Simulation summary

RuCrBr6 in P-62m, hexagonal
functional: r2SCAN+U+rVV10
largest atom-resolved magnetic moment: 2.88 μB
saturation magnetisation μ_0M_s: 0.00 T
E(lowest non-FM order) − E(FM): -19 meV per magnetic atom

EuF2 in P63/mmc, hexagonal
functional: DFT (r2SCAN)
largest atom-resolved magnetic moment: 6.73 μB
saturation magnetisation μ_0M_s: 1.95 T
E(lowest non-FM order) − E(FM): 6 meV per magnetic atom

FeSiO3 in Pnma
functional: DFT (r2SCAN)
largest atom-resolved magnetic moment: 3.41 μB
saturation magnetisation μ_0M_s: 0.00 T
E(lowest non-FM order) − E(FM): -30 meV per magnetic atom

CrGe in C2/m, monoclinic
functional: DFT (r2SCAN)
largest atom-resolved magnetic moment: 2.74 μB
E(lowest non-FM order) − E(FM): -233 meV per magnetic atom

spinel Ti2LiO4 in Fd-3m, cubic
functional: r2SCAN+U
largest atom-resolved magnetic moment: 0.55 μB
saturation magnetisation μ_0M_s: 0.00 T
magnitude of the spin polarization at the Fermi level: 0.0 %

Hf2FePt in Fm-3m
functional: DFT (r2SCAN)
remark: the magnetic order is undecided
largest atom-resolved magnetic moment: 2.03 μB
saturation magnetisation μ_0M_s: 0.00 T
magnitude of the spin polarization at the Fermi level: 0.0 %
E(lowest non-FM order) − E(FM): -0.9 meV per magnetic atom

Nb5CoRh2 in P-4m2
functional: DFT (PBE)
largest atom-resolved magnetic moment: 0.55 μB
saturation magnetisation μ_0M_s: 0.00 T
magnitude of the spin polarization at the Fermi level: 0.0 %
E(lowest non-FM order) − E(FM): -0.5 meV per magnetic atom

Th2Mn2Ge2C in P42/nmc
functional: DFT (r2SCAN)
largest atom-resolved magnetic moment: 3.66 μB
saturation magnetisation μ_0M_s: 0.00 T
magnitude of the spin polarization at the Fermi level: 0.0 %
E(lowest non-FM order) − E(FM): -206 meV per magnetic atom

Mo7P12O43 in C2/m, monoclinic
functional: r2SCAN+U
remark: the magnetic order is undecided
largest atom-resolved magnetic moment: 1.78 μB
saturation magnetisation μ_0M_s: 0.08 T
magnitude of the spin polarization at the Fermi level: 51 %

NaFeF3 in P-1
functional: r2SCAN+U
largest atom-resolved magnetic moment: 3.44 μB
saturation magnetisation μ_0M_s: 0.72 T
E(lowest non-FM order) − E(FM): 0.0 meV per magnetic atom
experiment: NaFeF3 (Pnma): ordered moment = 4.246 μB (for Fe, 2 K, neutron powder diffraction)

OsTl2F6 in C2/m, monoclinic
functional: DFT (r2SCAN)
remark: the magnetic order is undecided
largest atom-resolved magnetic moment: 0.99 μB
saturation magnetisation μ_0M_s: 0.00 T

ZrCsTe2 in P63/mmc, hexagonal
functional: DFT (r2SCAN)
largest atom-resolved magnetic moment: 0.51 μB
saturation magnetisation μ_0M_s: 0.00 T
magnitude of the spin polarization at the Fermi level: 0.0 %
E(lowest non-FM order) − E(FM): -2 meV per magnetic atom

U2NaBr6 in P-3, trigonal
functional: r2SCAN+rVV10
largest atom-resolved magnetic moment: 3.16 μB
saturation magnetisation μ_0M_s: 0.32 T
magnitude of the spin polarization at the Fermi level: 100 %
E(lowest non-FM order) − E(FM): 6 meV per magnetic atom

U2BiSb in R-3m
functional: r2SCAN+rVV10
remark: the magnetic order is undecided
largest atom-resolved magnetic moment: 2.67 μB
saturation magnetisation μ_0M_s: 0.00 T
magnitude of the spin polarization at the Fermi level: 0.0 %
E(lowest non-FM order) − E(FM): 0.0 meV per magnetic atom

Pd3RbO6 in Cm, monoclinic
functional: HSE06+D3
largest atom-resolved magnetic moment: 0.56 μB
saturation magnetisation μ_0M_s: 0.00 T
E(lowest non-FM order) − E(FM): 0.0 meV per magnetic atom

Pb3NiLa5 in P63/mcm, hexagonal
functional: DFT (r2SCAN)
largest atom-resolved magnetic moment: 0.06 μB
saturation magnetisation μ_0M_s: 0.03 T
magnitude of the spin polarization at the Fermi level: 42 %
E(lowest non-FM order) − E(FM): 3 meV per magnetic atom

NbNi2Li5O8 in P2/c, monoclinic
functional: DFT (r2SCAN)
largest atom-resolved magnetic moment: 1.63 μB
saturation magnetisation μ_0M_s: 0.00 T
E(lowest non-FM order) − E(FM): -4 meV per magnetic atom

CoY4LaI8 in P4/m, tetragonal
functional: r2SCAN+U+rVV10
largest atom-resolved magnetic moment: 1.59 μB
saturation magnetisation μ_0M_s: 0.00 T
E(lowest non-FM order) − E(FM): -99 meV per magnetic atom

NbReO4 in I41md
functional: DFT (r2SCAN)
largest atom-resolved magnetic moment: 0.61 μB
saturation magnetisation μ_0M_s: 0.00 T
E(lowest non-FM order) − E(FM): -45 meV per magnetic atom

CrBa2SbO6 in R3m, rhombohedral
functional: DFT (r2SCAN)
largest atom-resolved magnetic moment: 2.32 μB
saturation magnetisation μ_0M_s: 0.00 T
E(lowest non-FM order) − E(FM): -117 meV per magnetic atom

CrLiS2 in I41/amd, tetragonal
functional: r2SCAN+rVV10
largest atom-resolved magnetic moment: 2.73 μB
saturation magnetisation μ_0M_s: 0.00 T
E(lowest non-FM order) − E(FM): -13 meV per magnetic atom
experiment: CrLiS2 (P-3m1): ordered moment = 2.26 μB (powder, for Cr, neutron diffraction)

Fe2TlF7 in Pmc21, orthorhombic
functional: r2SCAN+U
largest atom-resolved magnetic moment: 4.04 μB
saturation magnetisation μ_0M_s: 0.00 T
E(lowest non-FM order) − E(FM): -105 meV per magnetic atom

CrB in Cmcm, orthorhombic
functional: DFT (r2SCAN)
largest atom-resolved magnetic moment: 0.52 μB
magnitude of the spin polarization at the Fermi level: 0.0 %

Fe2Cs7F11 in I4/mmm, tetragonal
functional: r2SCAN+U
largest atom-resolved magnetic moment: 3.45 μB
saturation magnetisation μ_0M_s: 0.00 T
E(lowest non-FM order) − E(FM): -5.7 meV per magnetic atom